Calculated properties

crystal & symmetry & lab value & theory & calculated bandgap energy [eV] \\
\hline
monoclinic Rb$_3$Pt$_2$Sc$_3$S$_{10}$ & Cm, No. 8 & - & HSE06 & 2.21 \\
orthorhombic Li$_5$GeN$_3$ & C222$_1$, No. 20 & - & r2SCAN+rVV10 & 3.29 \\
monoclinic Cu$_2$GeS$_3$ & - & band gap 1.59 eV (exciton photoluminescence) & HSE06 & 1.24 \\
K2Lu5Au3O10 & R3m & - & HSE06 & 3.59 \\